Calculated properties

[PBE] ZrPdP2 in P4/nmm, No. 129: atomic volume = 16.1 Å³/atom
[PBE] IrPt2PdSi4 in Pm: atomic volume = 15.0 Å³/atom
[EAM (force field)] C16 NiZr2, ε_[100] = -1.5%, uniaxial: atomic volume = 17.8 Å³/atom [experiment: unstrained NiZr2 (I4/mcm): volume 18.47 Å³/atom (diffraction)]
[PW91] In4Ni3Pt in R3, No. 146: atomic volume = 16.7 Å³/atom
[rigid-ion Morse (force field)] zirconium dioxide in Pca21, No. 29, ε_[001] = +0.8%, uniaxial: atomic volume = 11.5 Å³/atom [experiment: unstrained ZrO2 (Pca21): volume 11.28 Å³/atom (diffraction)]
[PBEsol] NaBrF2 in R-3m: atomic volume = 18.4 Å³/atom
[PET-OMat-S (machine-learned potential)] AlGa3P4 in Amm2, No. 38, biaxially strained by +0.75% in the (001) plane: atomic volume = 21.0 Å³/atom
[PET-OMAD-S (machine-learned potential)] Ga2InSb3 in P3m1, No. 156, at 1.5 gigapascals: atomic volume = 29.6 Å³/atom